DFT results

* orthorhombic AgB3O5 (Pna21): DFT (r2SCAN) crystal density 4.03 g/cc, formation energy with respect to competing phases 23 meV per atom, cohesive energy 6.13 eV atom⁻¹
* rocksalt lithium chloride: DFT (r2SCAN) crystal density 2.11 g/cc, formation energy with respect to competing phases -2017 meV per atom, cohesive energy 3.51 eV atom⁻¹; vs lab value: density = 2.068 g/cm³ (rock-salt, 298 K), cohesive energy = 3.59 eV per atom (with the zero-point energy taken out)
* tetragonal PmMgGe (I4/mmm): DFT (r2SCAN) crystal density 5.70 g/cc, formation energy with respect to competing phases -20 meV per atom, N(E_F) 0.42 per eV per atom
* orthorhombic Ru3AlB2 (Pmm2): DFT (r2SCAN) crystal density 8.74 g/cc, formation energy with respect to competing phases 37 meV per atom, cohesive energy 6.25 eV atom⁻¹, N(E_F) 0.30 per eV per atom
* trigonal GeSiH3 (P-3): r2SCAN+rVV10 crystal density 2.58 g/cc, cohesive energy 3.13 eV atom⁻¹
* orthorhombic YScO3 (yttrium scandate) (Ibca): DFT (r2SCAN) crystal density 4.51 g/cc, formation energy with respect to competing phases 38 meV per atom, cohesive energy 7.16 eV atom⁻¹; vs lab value: YScO3 (perovskite, Pnma): density = 4.931 g/cm³ (from unit-cell volume)
* GaN (gallium nitride): DFT (r2SCAN) crystal density 6.09 g/cc, formation energy with respect to competing phases -625 meV per atom, cohesive energy 4.44 eV atom⁻¹; vs lab value: density = 6.15 g/cm³ (wurtzite), cohesive energy = 4.48 eV per atom (printed per chemical bond, four bonds per atom pair)
* tetragonal TaNb2B2 (P4/mbm): DFT (r2SCAN) crystal density 10.18 g/cc, formation energy with respect to competing phases -4 meV per atom, cohesive energy 7.37 eV atom⁻¹, N(E_F) 0.26 per eV per atom
* cubic LaY(BH4)6 (Fm-3): DFT (r2SCAN) crystal density 1.45 g/cc, formation energy with respect to competing phases 0 meV per atom, cohesive energy 3.50 eV atom⁻¹
* cubic Tl2AlTi(AsO4)3 (P213): DFT (r2SCAN) crystal density 5.78 g/cc, formation energy with respect to competing phases 6 meV per atom, cohesive energy 4.76 eV atom⁻¹
* cubic TiTaW2 (Fm-3m): DFT (r2SCAN) crystal density 15.13 g/cc, formation energy with respect to competing phases 99 meV per atom, cohesive energy 7.13 eV atom⁻¹, N(E_F) 1.13 per eV per atom
* monoclinic HfOS (hafnium oxysulfide) (C2/m): r2SCAN+rVV10 crystal density 8.34 g/cc, cohesive energy 6.87 eV atom⁻¹
* orthorhombic CaMg2Sb2 (Fdd2): r2SCAN+rVV10 crystal density 3.67 g/cc, formation energy with respect to competing phases 157 meV per atom, cohesive energy 3.01 eV atom⁻¹; vs lab value: CaMg2Sb2 (Al2CaSi2 type, P-3m1): density = 3.95 g/cm³ (direct density measurement)
* rhombohedral K3Sn(B12Br12)Br3 (R3): DFT (r2SCAN) crystal density 3.01 g/cc, formation energy with respect to competing phases 17 meV per atom, cohesive energy 4.06 eV atom⁻¹
* Ca2InGa2GeSi2O12F (P21/m): DFT (r2SCAN) crystal density 4.50 g/cc, formation energy with respect to competing phases 85 meV per atom, cohesive energy 5.48 eV atom⁻¹
* V2CAs MAX phase: DFT (r2SCAN) crystal density 6.66 g/cc, formation energy with respect to competing phases 12 meV per atom, cohesive energy 5.58 eV atom⁻¹, N(E_F) 0.59 per eV per atom; vs lab value: density = 6.63 g/cm³ (theoretical density from lattice parameters)
* anatase-type tin dioxide: DFT (r2SCAN) crystal density 6.13 g/cc, formation energy with respect to competing phases 86 meV per atom, cohesive energy 4.76 eV atom⁻¹; vs lab value: SnO2 (cassiterite, P42/mnm): density = 6.99 g/cm³ (gem-quality mineral); SnO2 (tetragonal, P42/mnm): cohesive energy = 4.77 eV per atom (atomization enthalpy at 298 K, thermochemical cycle)
* orthorhombic BeIrSbSe2 (Pca21): r2SCAN+rVV10 crystal density 8.48 g/cc, formation energy with respect to competing phases 70 meV per atom, cohesive energy 4.58 eV atom⁻¹
* NiSi4P3 (R3m): DFT (r2SCAN) crystal density 3.08 g/cc, formation energy with respect to competing phases 76 meV per atom, cohesive energy 4.37 eV atom⁻¹, N(E_F) 0.20 per eV per atom
* NdCrB4 (Cmmm): DFT (r2SCAN) crystal density 6.29 g/cc, formation energy with respect to competing phases -24 meV per atom, N(E_F) 0.06 per eV per atom
* triclinic Li2HoYMg2W2N8 (P1): DFT (r2SCAN) crystal density 6.07 g/cc
* PbFCl-type calcium fluorobromide (P4/nmm): r2SCAN+rVV10 crystal density 3.89 g/cc, formation energy with respect to competing phases -40 meV per atom, cohesive energy 4.85 eV atom⁻¹
* orthorhombic Sr3InAs3 (Pnma): r2SCAN+rVV10 crystal density 4.89 g/cc, formation energy with respect to competing phases -27 meV per atom, cohesive energy 3.74 eV atom⁻¹
* triclinic Rb6PdGe2S8 (P-1): rev-vdW-DF2 crystal density 3.33 g/cc, formation energy with respect to competing phases 6 meV per atom